First-principles data

Compound & Space group & Case & experiment & Theory & Remark & Result \\
\hline
fergusonite YNbO4 & C2/c & - & volume 12.22 Å³/atom (diffraction) & PBEsol & - & volume 12.1 Å³/atom \\
LuCu5 & F-43m & on the lattice of UCu5 & - & PET-MAD-S 1.6 (machine-learned potential) & - & lowest optical phonon at the zone centre (negative if imaginary) 92.83 cm⁻¹ \\
Pb3SnTe4 & No. 12 & under biaxial strain of +1% in the (001) plane & - & PBEsol & - & theoretical smallest direct gap 0.428 eV \\
C6H22Cl4N2Sn & No. 2 & - & - & LDA & doubtful: it includes the strain energy of another functional's geometry & formation energy -0.50 eV/atom \\
Ta3ReS6Se2 & Imm2 & -3% biaxial strain in the (010) plane & - & r²SCAN & - & density of states within about 0.4 eV of the Fermi level 0.333 states/eV per atom \\
delafossite copper(I) gallium oxide & No. 166 & +1.5% uniaxial deformation along [11-20] & unstrained CuGaO2 (R-3m): band gap 2.55 eV (powder, optical absorption) & PBE0 & - & theoretical band gap 3.11 eV \\
Ta2MoSe4Te2 & No. 156 & under biaxial strain of +3% in the (0001) plane & - & LDA & - & density of states within about 0.2 eV of the Fermi level 0.666 states/eV per atom \\
TiAl3-type Pd3In & - & - & - & HSE06 & - & density of states within about 0.2 eV of the Fermi level 0.272 states/eV per atom; mean Fermi velocity 9.492 10⁵ m/s; shear modulus (Hill average) 46.47 GPa; Young's modulus (Hill average) 126.6 GPa; elastic constant C11 203.5 GPa; elastic constant C12 108.8 GPa \\
Nb3VPt4Si4 & No. 6 & - & - & r²SCAN & - & density 11.28 g/cm³; mean distance to the nearest neighbour 2.471 Å; lattice constant a 6.365 Å; lattice constant b 3.844 Å; lattice constant c 7.355 Å; β of the conventional cell 90.17 ° \\
Sr4Zn & No. 139 & - & - & AM05 & doubtful: it includes the strain energy of another functional's geometry & formation energy -0.04 eV/atom \\
Fe4Si3Ge3 & C222 & +1.5% uniaxial strain along [001] & - & PBEsol & - & volume 12.6 Å³/atom \\
CH4N2O & No. 129 & - & - & r2SCAN+D3(BJ) & - & volume 8.5 Å³/atom \\
Co2IrAl4 & No. 166 & in the Co2NiAl4 lattice & - & WC & - & theoretical band gap 0.00 eV \\
Sc2NiInO6 & R3 & - & - & optB88-vdW & doubtful: it includes the strain energy of another functional's geometry & formation energy -2.58 eV/atom \\
Ca2Cu3AlGa4 & P-4m2 & - & - & PET-OMat-S (machine-learned potential) & without LO-TO splitting & highest zone-center phonon 270 cm-1 \\
Lu3As2Se & No. 164 & in the Sc3As2Se lattice & - & vdW-DF-cx & - & density of states within about 0.2 eV of the Fermi level 0.211 states/eV per atom \\
Pb3ZrTi2O9 & No. 123 & - & - & PBEsol+U & - & theoretical band gap 1.87 eV \\
platinum disulphide & No. 166 & at p = 4 GPa & PtS2 (P-3m1) at ambient pressure: volume 18.26 Å³/atom (diffraction) & vdW-DF2 & - & volume 21.7 Å³/atom \\
HNiTe2 & No. 31 & - & - & LDA & doubtful: it includes the strain energy of another functional's geometry & formation energy -0.04 eV/atom \\
Ba4SSe3 & No. 65 & - & - & M06-SX & - & volume 36.3 Å³/atom \\
Ti2Si5C5Sn2 & No. 160 & - & - & rMS-RPBEl & - & magnetic moment 0.04 μB/atom \\
La2PbI2 & No. 166 & +1% (001) biaxial strain, out-of-plane dimension fixed & - & r2SCAN+rVV10 & - & hole mass (harmonic mean over directions) 0.639 m_e; energy relative to the unstrained cell 1.567 meV/atom; mean in-plane stress, positive in tension 0.653 GPa \\
Y3Ge7 & No. 65 & - & - & r²SCAN & - & volume 20.6 Å³/atom \\
fct CoPt & - & shear strain of +3.38% between the [100] and [001] directions & unstrained CoPt (P4/mmm): net moment 1.2 μB/atom & r²SCAN & - & magnetic moment 1.22 μB/atom \\